Calculated properties

compound  symmetry  case  theory  result  lab value
1T-TaS2  -  -  HSE06+D3(BJ)  calculated bandgap energy 0.00 eV  -
ordered Sr0.25Ca0.75S  P4/mmm, no. 123  -1.5% uniaxial strain along [110]  r2SCAN  calculated bandgap energy 2.78 eV  -
AlGa2Ni3  P-3m1, no. 164  -  r2SCAN  density of states N(E) averaged over approximately E_F ± 0.2 eV 0.418 states/eV per atom; direction-averaged Drude plasma frequency 7.214 eV; ω_p (basal plane) 7.256 eV; c-axis Drude plasma frequency 7.129 eV; mean ρ_0 × λ over crystal directions 7.337 10⁻¹⁶ Ω m²; ρλ perpendicular to the c-axis 7.248 10⁻¹⁶ Ω m²  -
Rb2TeO3  P321, no. 150  -  PET-OMAD-S (machine-learned potential)  cell volume per atom 23.0 Å³ per atom  Rb2TeO3 (C2/m): volume = 22.73 Å³/atom (diffraction)